PdCo3 (space group R-3m) (-1.5% biaxial strain in the (0001) plane) was studied in PBE, where its mean atomic volume equals 11.9 Å^3/atom. Within PBE, SiGe (space group P63/mmc) is found to have a mean atomic volume of 18.3 Å^3/atom. Pb5Ge11 (space group P3m1) (under biaxial strain of +3% in the (0001) plane) was studied in r2SCAN, where its mean atomic volume equals 29.6 Å^3/atom. Within PET-MAD-S 1.6 (machine-learned potential), YIn2N3 (space group C2/c) (under biaxial strain of -1.5% in the (001) plane) is found to have a mean atomic volume of 13.0 Å^3/atom. ScNbO4 (space group P-4m2) (at 6 GPa) was studied in SevenNet-0 (machine-learned potential), where its mean atomic volume equals 10.4 Å^3/atom. GeMoN2F4 (space group Amm2) was studied in PBE+D3(BJ) (remark: doubtful), where its mean atomic volume equals 15.0 Å^3/atom. Experimentally, PbS (Fm-3m) has a volume of 25.86 Å³/atom (120 K, diffraction). B1 lead monosulfide was studied in LDA, where its mean atomic volume equals 24.8 Å^3/atom. Within PET-OMat-S (machine-learned potential), SrSc2NbO6 (space group R32) (P = 4.5 GPa) is found to have a mean atomic volume of 12.7 Å^3/atom. Measurements on unstrained CsO4Cl (F-43m) find a volume of 21.01 Å³/atom (diffraction). Within PBE, cubic CsO4Cl (under biaxial strain of +1.6% in the (001) plane) is found to have a mean atomic volume of 22.5 Å^3/atom. In the lab, Pt (Fm-3m) shows a volume of 15.09 Å³/atom (diffraction). Pt (platinum) (space group Fm-3m) was studied in LAK, where its mean atomic volume equals 16.1 Å^3/atom. InAlN2 (space group Pmc21) was studied in PBEsol, where its mean atomic volume equals 12.7 Å^3/atom. Within PBEsol, Ba2HgFeS4 (space group P4/mmm) (under biaxial strain of -0.5% in the (110) plane) is found to have a mean atomic volume of 27.1 Å^3/atom. Within PET-OMat-S (machine-learned potential), Ge3Si5 (space group Cm) (under biaxial strain of -1.5% in the (100) plane) is found to have a mean atomic volume of 22.0 Å^3/atom. Within PBE, HfMoGe2 (space group Immm) is found to have a mean atomic volume of 17.3 Å^3/atom. Ti2Si3C3Sn2 (space group R3m) was studied in rev-vdW-DF2, where its mean atomic volume equals 15.5 Å^3/atom. Within LDA, GeSiS2Se2 (space group P1) (P1 configuration, 67% heteroatomic pairs) is found to have a mean atomic volume of 23.1 Å^3/atom.